Simulation summary

We ran vdW-DF3-opt2 on C5H14ClN3 (space group P21/c) (at 8 GPa) (remark: doubtful: the cell isn't fully relaxed) and found that its volume is 6.5 Å³/atom. Measurements on C5H14ClN3 (P21/c) at ambient pressure find a volume of 8.91 Å³/atom (120 K, diffraction).
We ran SOGGA on Ti2Co3Al (space group Cmmm) and found that its density of states within about 0.2 eV of the Fermi level is 0.652 states/eV per atom, its spin polarisation near the Fermi level is 35.43 % and its largest spin moment on one atom is 0.750 μB.
We ran GFN1-xTB (tight binding) on NbW3SSe7 (space group P3m1) (at 3 GPa) and found that its volume is 17.5 Å³/atom.
We ran PET-OMAD-S (machine-learned potential) on Y2Zn2Pb (space group P4/mbm) (remark: without LO-TO splitting) and found that its highest zone-center phonon frequency is 212 cm-1.
We ran DFT-HSE06 on Ba4SnGe3O12 (space group P1) (-2% biaxial strain in the (001) plane) and found that its lattice constant a is 4.417 Å, its lattice constant b is 5.761 Å, its lattice constant c is 13.45 Å, its density is 5.232 g/cm³, its mean distance to the nearest neighbour is 1.940 Å and its shortest distance from Ge to its first shell of neighbours is 1.706 Å.
When Hf5C4O (space group R-3m) (on the lattice of Ti5C4O) is calculated with DFT-r2SCAN, the computed band gap is 0.00 eV.
When Hf3PtS6Se2 (space group C2/m) is calculated with TM (remark: doubtful: it includes the strain energy of another functional's geometry), the formation energy is -1.23 eV/atom.
When La2MoO6 (space group I-42m) (at 3 GPa) is calculated with DFT-PBEsol (remark: doubtful), the hole mass (harmonic mean over directions) is 2.036 m_e.
When Cs2UO4 (space group I4/mmm) (+1.5% biaxial strain in the (001) plane) is calculated with DFT-PBEsol, the energy relative to the unstrained cell is 4.071 meV/atom and the mean in-plane stress, positive in tension is 2.107 GPa.
We ran DFT-r2SCAN on MoCoSi (space group Pnma) and found that its bulk modulus is 262 GPa.
We ran EAM (force field) on CoPd2Ni2 (space group I4mm) and found that its volume is 12.7 Å³/atom.
We ran SevenNet-l3i5 (machine-learned potential) on Sc7Ni2Te2 (space group Imm2) (+3% uniaxial strain along [100]) and found that its energy relative to the unstrained cell is 2.602 meV/atom and its uniaxial stress, positive in tension is 1.297 GPa.